We ran r2SCAN+D4 on pretulite (scandium phosphate) (remark: the highest of several in any direction) and found that its LO phonon at Γ is 1210 cm⁻¹. We ran GGA-PBE on rhombohedral cesium germanium chloride and found that its formation energy is -1.4 eV/atom. We ran r2SCAN+rVV10 on GeMnRu$_2$ in Fm-3m, no. 225 and found that its volume is 13 Å³/atom. We ran vdW-DF3-opt2 on BaHgSe$_2$ in Pmc2$_1$, no. 26 and found that its lattice constant a is 4.377 Å, its lattice constant b is 14.889 Å and its lattice constant c is 7.591 Å. In the lab, it shows a = 4.358, b = 14.881, c = 7.59 Å (153 K, diffraction, on the paper's own axes). We ran r2SCAN0 on alpha-beryllium chloride in Ibam, no. 72 and found that its formation energy is -1.7 eV/atom. When it is measured, the formation enthalpy is -489.9 kJ/mol, or -1.692 eV/atom (α', 298 K). We ran DFT-LDA on Cs2AgBiBr6 in Fm-3m and found that its lattice constant a is 10.997 Å. Measurements on it find a = 11.29 Å (293 K, powder X-ray diffraction). We ran DFT-LDA on BFe$_2$O$_{12}$P$_3$ in P6$_3$/m, no. 176 and found that its spin moment of Fe is 3.66 μB. When orthorhombic samarium chromite is calculated with RPBE, the volume is 12 Å³/atom. In experiments on SmCrO3 (Pm-3m), the volume is 11.50 Å³/atom (diffraction). When cotunnite-type lead bromide in Pnma, no. 62 is calculated with AM05, the formation energy is -0.9 eV/atom. Experimentally, it has a formation enthalpy of -66.3 kcal/mol (298 K). When rock-salt sodium bromide is calculated with BLYP, the electronic permittivity is 2.74. Measurements on NaBr (Fm-3m) find an electronic permittivity of 2.62 (NaCl structure, square of refractive index). We ran LAK on Ir2S3 in Pbcn and found that its lattice constant a is 8.606 Å, its lattice constant b is 6.088 Å and its lattice constant c is 6.243 Å. When filled skutterudite CeFe4P12 in Im-3 is calculated with HSE06 hybrid DFT, the elastic constant C33 is 368 GPa, the elastic constant C44 is 136 GPa and the elastic constant C66 is 136 GPa. We ran HSE06+D3 on Ag$_2$Sc in I4/mmm, no. 139 and found that its lattice constant a is 3.466 Å and its lattice constant c is 8.811 Å. Experimentally, it has a = 3.519, c = 8.992 Å (MoSi2 type). We ran optB88-vdW on galena (lead sulfide) in Fm-3m, no. 225 and found that its isotropic shear modulus is 31.0 GPa, its isotropic Young's modulus is 78.4 GPa, its isotropic Poisson's ratio is 0.266, its elastic constant C11 is 136 GPa, its elastic constant C12 is 15.9 GPa and its elastic constant C13 is 15.9 GPa. Experimentally, it has a shear modulus of 34.3 GPa (isotropic-solid value), a Young's modulus of 84 GPa (cubic, polycrystal, 293 K), a Poisson's ratio of 0.27 (polycrystal, PECS sintered), a C11 of 127 GPa (galena, single crystal, 298 K) and a C12 of 28.9 GPa (galena, 298 K). We ran DFT-LDA on Ba$_9$O$_{30}$SrTi$_{10}$ in P4, no. 75 and found that its formation energy is -3.5 eV/atom. When Li2MoO4 in R-3 is calculated with vdW-DF-cx, the formation energy is -2.2 eV/atom. In the lab, it shows a formation enthalpy of -1520 kJ/mol (298.15 K, National Bureau of Standards evaluation of thermochemical measurements). We ran SCAN on BiCu$_3$S$_3$ in P2$_1$2$_1$2$_1$, no. 19 (remark: without LO-TO splitting) and found that its highest zone-center phonon frequency is 355 cm-1. Experimentally, BiCu3S3 (P212121) has a highest zone-centre phonon of 331 cm⁻¹ (film, Raman). When CeOs4P12 in Im-3 is calculated with revPBE+D3, the bulk modulus is 200 GPa. In experiments on it, the bulk modulus is 150 GPa (filled skutterudite, LaFe4P12 type, x-ray diffraction). When cubic spinel germanium nitride is calculated with optB86b-vdW, the formation energy is -0.1 eV/atom. Experimentally, Ge3N4 (phase not stated) has a formation enthalpy of -15.7 kcal/mol (298 K). We ran PBE0 on γ-bismuth tungstate and found that its formation energy is -1.7 eV/atom. In experiments on it, the formation enthalpy is -1441 kJ/mol (oxide-melt solution calorimetry). When cesium tellurium iodide in Fm-3m, no. 225 is calculated with HSE06 hybrid DFT, the calculated band gap is 2.1 eV. Experiment gives it an optical gap of 1.59 eV (UV-vis reflectance). We ran PBE+D3 on Tl4CdI6 in P4/mnc and found that its formation energy is -0.6 eV/atom. We ran MS2 on AgCs$_2$F$_4$ in Cmce, no. 64 and found that its volume is 21 Å³/atom. When AgCs2F4 (I4/mmm) is measured, the volume is 21.27 Å³/atom (diffraction). We ran r2SCANh on L12 FePt$_3$ in Pm-3m, no. 221 and found that its volume is 15 Å³/atom. When it is measured, the volume is 14.42 Å³/atom (diffraction). When BaO$_{11}$V$_6$ in P6$_3$/mmc, no. 194 is calculated with GGA-PBE, the bulk modulus is 187 GPa. When copper zinc silicon sulfide in Pmn2$_1$, no. 31 is calculated with SCAN, the lattice constant a is 7.298 Å, the lattice constant b is 6.389 Å and the lattice constant c is 6.099 Å. When Cu2ZnSiS4 (Pmn21) is measured, a = 7.437, b = 6.4, c = 6.139 Å (296 K, diffraction, on the paper's own axes). When zinc disulfide in Pa-3, no. 205 is calculated with RPBE, the lattice constant a is 6.080 Å. As measured, ZnS2 (Pa-3) has a = 5.954 Å. We ran r2SCAN0 on scheelite-type barium molybdate and found that its electronic permittivity is 3.16. When Au$_3$Ho in Pmmn, no. 59 is calculated with MACE-MPA-0 (a learned potential that was trained on PBE), at its own relaxed structure and not DFT's, the volume is 20 Å³/atom. In experiments on Au3Ho (Pmmn), the volume is 19.13 Å³/atom (diffraction). We ran PBE+D3 on Cd4As2Br3 in Pa-3 and found that its formation energy is -0.5 eV/atom. When 312 MAX phase C$_2$GeTi$_3$ is calculated with PBE0, the isotropic shear modulus is 141 GPa, the isotropic Young's modulus is 342 GPa, the isotropic Poisson's ratio is 0.208, the elastic constant C11 is 384 GPa, the elastic constant C12 is 119 GPa and the elastic constant C13 is 96.9 GPa. Experimentally, it has a shear modulus of 145 GPa (polycrystal, 298 K, resonant ultrasound spectroscopy), a Young's modulus of 347 GPa (polycrystal, 298 K, resonant ultrasound spectroscopy) and a Poisson's ratio of 0.196 (polycrystal, 298 K, resonant ultrasound spectroscopy). When Cs$_2$Sb in Pnma, no. 62 is calculated with DFT-LDA, the lattice constant a is 15.636 Å, the lattice constant b is 6.168 Å and the lattice constant c is 10.820 Å. Measurements on it find a = 15.985, b = 6.319, c = 10.995 Å (diffraction, on the paper's own axes).